Computed values

| crystal | symmetry | case | method | remark | result | experiment |
|---|---|---|---|---|---|---|
| PbAt2 | - | sheet, two layers, parallel, At over Pb | r2SCAN+rVV10 | - | a 4.612 angstrom; mean nearest-neighbour (NN) spacing 3.316 angstrom; thickness d from the bottommost to the topmost atom 11.30 angstrom; spacing d between monolayer centers in the bilayer 7.350 angstrom | - |
| AgTa | Cmme | - | GGA-PBEsol | - | density of states N(E) averaged over approximately EF ± 0.4 eV 0.681 states/eV per atom | - |
| Pb2H2O2ClBr | P3m1 | - | LDA | - | electron effective mass m* 0.49 mₑ | - |
| Cu5Au5Sn2 | P21 | 2 + 2 superlattice | OFR2 | doubtful: it includes the strain energy of another functional's geometry | heat of formation 0.00 eV per atom | - |
| MoCo4Pt | F-43m | - | AM05 | doubtful | computed band-gap energy 0.00 eV | - |
| InSb2Te4 | - | free-standing 2D crystal | MACE-MPA-0 (machine-learned potential) | doubtful: it includes the strain energy of another functional's geometry | heat of formation -0.20 eV per atom | - |
| Al2AuKO4 | P-6m2 | m/n superlattice, m = 1, n = 1 | GGA-PBEsol | doubtful | orientationally averaged effective hole mass (harmonic average) 1.021 mₑ | - |
| NiPdSi | P4/nmm | - | r²SCAN | - | average volume per atom 12.6 Å3/atom | - |
| TaCdZnN3 | Cm | m/n superlattice, m = 2, n = 2 | GGA-PBEsol | - | average volume per atom 13.8 Å3/atom | - |
| ordered Hf0.5Zr0.5Nb2N | P4mm | m/n superlattice, m = 1, n = 1 | HSE | - | density of states N(E) averaged over approximately EF ± 0.4 eV 0.578 states/eV per atom | - |
| L12 Rh3V | - | - | HSE | doubtful: it includes the strain energy of another functional's geometry | heat of formation -0.50 eV per atom | - |
| YbNiPtAs2 | Cmme | 1 + 1 superlattice | GGA-PBEsol | - | average volume per atom 17.2 Å3/atom | - |
| Pt2NiCo | Pmmm | m/n superlattice, m = 3, n = 3 | r²SCAN | - | magnetic moment 0.91 μ_B/atom | - |
| LiNbO3-type ZnGeO3 | R3c | - | SevenNet-0 (machine-learned potential) | - | heat of formation -1.52 eV per atom | - |
| omega-phase titanium | - | - | MACE-MPA-0 (machine-learned potential) | - | average volume per atom 17.0 Å3/atom | Ti (P63/mmc): volume 17.66 Å³/atom (diffraction) |
| CuInRb2Cl6 | Fm-3m | - | GGA-PBEsol | - | density of states N(E) averaged over approximately EF ± 0.4 eV 0.224 states/eV per atom | - |
| BiZnBaH | P3m1 | - | HSE | - | computed band-gap energy 0.98 eV | - |
| CuIrZr4 | P4/mmm | - | r²SCAN | - | ρ_calc 8.817 g/cc; mean nearest-neighbour (NN) spacing 2.859 angstrom; a 3.277 angstrom; unit-cell parameter c 10.88 angstrom; mean interatomic distance between zirconium and its 14 nearest neighbouring atoms 3.154 angstrom | - |
| Au2Cr3V3 | R32 | m/n superlattice, m = 1, n = 1 | WC | - | magnetic moment 0.12 μ_B/atom | - |
| ordered Mg0.5Cd0.5GeP2 | R3m | m/n superlattice, m = 1, n = 1 | AM05 | - | density of states N(E) averaged over approximately EF ± 0.4 eV 0.219 states/eV per atom | - |
| CaNaSb | F-43m | - | r2SCAN+D3(BJ) | - | electron effective mass m* 0.54 mₑ | - |
| BaSrEuBi2 | P2/m | 1 + 1 superlattice | PET-OMat-S (machine-learned potential) | - | heat of formation -0.83 eV per atom | - |
| IrSnSe | P21/c | - | AM05 | doubtful: it includes the strain energy of another functional's geometry | heat of formation -0.42 eV per atom | - |
| Mg4ZnSiAl4 | Pmma | m/n superlattice, m = 2, n = 2 | MS0 | - | density of states N(E) averaged over approximately EF ± 0.4 eV 0.370 states/eV per atom | - |
| GdRbSeS | P2/m | - | PBEsol+SOC | - | maximum spin magnetic moment on a single atom 6.734 μ_B; maximum absolute site-resolved orbital moment m_orb 0.035 μ_B | - |
| Ru3Mo2Nb | P-6m2 | - | LDA | doubtful: it includes the strain energy of another functional's geometry | heat of formation 0.06 eV per atom | - |
| TiCr2 | Fd-3m | - | RPA@r2SCAN | - | heat of formation -0.10 eV per atom | - |
| VSe2H | - | sheet, two layers, turned 180°, Se over Se | TASK | - | electron affinity 4.12 eV | - |
| Ga2Al2N2PAs | Amm2 | m/n superlattice, m = 1, n = 1 | r²SCAN | - | density of states N(E) averaged over approximately EF ± 0.4 eV 0.069 states/eV per atom | - |
| PtRh3 | I4/mmm | - | r²SCAN | - | a 3.837 angstrom; unit-cell parameter c 7.687 angstrom; ρ_calc 14.78 g/cc; mean nearest-neighbour (NN) spacing 2.713 angstrom; mean interatomic distance between platinum and its 12 nearest neighbouring atoms 2.715 angstrom | - |
| PbSnIr2 | P-6m2 | - | AM05 | - | density of states N(E) averaged over approximately EF ± 0.4 eV 0.499 states/eV per atom | - |
| Hf3Zr3Ru4Ir2 | P4/mmm | 1 + 1 superlattice | HSE | - | computed band-gap energy 0.00 eV | - |